How well do first-principles methods describe CsBC4N4 (I41/a)?

Lattice constant c
- calculated, r2SCAN: 15.2 Å
- lab: 15.34 Å (293 K, diffraction)

Lattice constant a
- calculated, r2SCAN: 7.35 Å
- lab: 7.3 Å (X-ray diffraction)

Volume
- calculated, r2SCAN: 20.48 Å³/atom
- lab: 20.44 Å³/atom (293 K, diffraction)